Computed values

r2SCAN run on Cr1 Mn1 O4 Sr1 in P21/m, #11 finished: atomic volume = 12.8 Å³/atom
r2SCAN run on Eu2RuGe in Amm2 finished: atomic volume = 25.2 Å³/atom
r2SCAN+rVV10 run on Eu1 H1 I1 in P4/nmm, #129 finished: atomic volume = 24.6 Å³/atom
r2SCAN run on Ba1 Cu2 S4 in P42/mnm, #136 finished: atomic volume = 22.0 Å³/atom
r2SCAN+D4 run on AgBiTe2 in R-3m finished: atomic volume = 29.2 Å³/atom [observed: AgBiTe2 (P-3m1): volume 29.89 Å³/atom (diffraction)]
r2SCAN run on KNaNi2F6 in Cmcm finished: atomic volume = 12.1 Å³/atom
r2SCAN run on MgZrS2 in P63/mmc, no spin finished: atomic volume = 17.6 Å³/atom
r2SCAN run on Be1 Co1 Mo1 in Cmcm, #63 finished: atomic volume = 11.2 Å³/atom
r2SCAN+U run on Co1 Li2 O3 in C2/c, #15 finished: atomic volume = 8.0 Å³/atom
r2SCAN+U run on Ba1 Co4 In1 O7 in F-43m, #216 finished: atomic volume = 13.2 Å³/atom
r2SCAN+U run on Ba1 F6 W1 in C2/m, #12 finished: atomic volume = 15.1 Å³/atom
r2SCAN run on Cs1 Hf1 O3 Tl1 in I4mm, #107 finished: atomic volume = 22.4 Å³/atom
PBE run on F3 Li1 Mn1 in Pnna, #52 finished: atomic volume = 11.9 Å³/atom
r2SCAN+rVV10 run on NdTaO4 (neodymium tantalate) in P21/c, #14 finished: atomic volume = 13.1 Å³/atom [observed: NdTaO4 (C2/c): volume 13.12 Å³/atom (diffraction)]
PBE run on TaPt3 in Pm-3m finished: atomic volume = 16.0 Å³/atom [observed: TaPt3 (Pmmn): volume 15.39 Å³/atom (diffraction)]
r2SCAN+rVV10 run on Cl4 Fe1 Na2 in Cmmm, #65 finished: atomic volume = 23.2 Å³/atom
r2SCAN+D4 run on Br5 Lu1 Sc2 Te2 in P-1, #2 finished: atomic volume = 34.1 Å³/atom
HSE06 run on Cr1 Li1 S1 in F-43m, #216 finished: atomic volume = 16.4 Å³/atom
r2SCAN+U run on Cr1 F6 Tl2 Zn1 in P4/mmm, #123 finished: atomic volume = 14.6 Å³/atom
r2SCAN+rVV10 run on Li2 Pb1 S4 Si1 in I-42m, #121 finished: atomic volume = 20.1 Å³/atom
r2SCAN+rVV10 run on 2H-molybdenum ditelluride finished: atomic volume = 25.7 Å³/atom [observed: volume 24.96 Å³/atom (diffraction)]
r2SCAN+U run on La2Ni3O9 in R-3m finished: atomic volume = 12.2 Å³/atom
r2SCAN run on Mg1 Pt1 Si1 in P21/c, #14 finished: atomic volume = 16.4 Å³/atom
r2SCAN run on alpha-manganese molybdate finished: atomic volume = 14.1 Å³/atom [observed: volume 14.23 Å³/atom (diffraction)]